Compound & Space group & System & Method & Remark & Result & lab value \\
\hline
tetragonal CHN & - & pressurized to 6 GPa & DD-RSH-CAM & - & calculated smallest direct gap 9.491 eV & - \\
Y$_2$CS & R3m & -2.25% equibiaxial strain in (11$\bar{2}$0), other strain components zero & DFT-LDA & - & calculated band gap 0.2 eV & - \\
Zr$_2$Ta$_3$Sc & P$\bar{6}$2m & at the lattice parameters of ScHf$_3$Zr$_2$ & r2SCAN meta-GGA & - & mean distance to the nearest neighbour 3.134 Å; mean distance from the Ta site to its 12 nearest neighbours 3.192 Å & - \\
SnZrCu & P6$_3$mc & - & WC & doubtful: it includes the strain energy of another functional's geometry & formation energy -0.4 eV/atom & - \\
L12 NiPt3 & Pm-3m & - & EAM (force field) & - & volume 14 Å³/atom & - \\
AlSBr & C2/m & at the lattice parameters of AlSCl & HSE06+BSE & - & binding energy of the lowest direct exciton 0.550 eV; refractive index at 589 nm with excitons 2.255 & - \\
Bi2Sb2SSeTe4 & Cm, monoclinic & under uniaxial strain of -2% in the [001] direction & r2SCAN+D3(BJ) & - & energy relative to the unstrained cell 2.210 meV/atom; uniaxial stress, positive in tension -1.129 GPa & - \\
Ga3AlP2Sb2 & Cmm2 & +4.5% uniaxial strain along [001] & HSE06 hybrid DFT & - & longest distance from P to its first shell of neighbours 2.447 Å; mean transverse strain -1.254 % & - \\
NaCl-type GaN & - & biaxial ε$_∥$ = -1%, (111) plane & GFN1-xTB (tight binding) & - & energy relative to the unstrained cell 1.579 meV/atom; mean in-plane stress, positive in tension -2.352 GPa & - \\
SiC & I2$_1$2$_1$2$_1$ & biaxial ε$_∥$ = -1%, (001) plane & r2SCAN meta-GGA & - & volume 11 Å³/atom & unstrained SiC (R3m): volume 10.35 Å³/atom (diffraction) \\
Al$_3$CuNiPt & P4mm & - & MACE-MPA-0 (machine-learned potential) & - & formation energy -0.6 eV/atom & - \\
LaNaSSe & R3m & - & PET-OMat-S (machine-learned potential) & - & lowest optical phonon at the zone centre (negative if imaginary) 98.67 cm⁻¹; mean lattice thermal conductivity at 300 K 2.146 W/(m K); lattice thermal conductivity across the c axis at 300 K 2.752 W/(m K); lattice thermal conductivity along the c axis at 300 K 0.934 W/(m K); mean lattice thermal conductivity at 300 K with a single isotope of each element 2.156 W/(m K) & - \\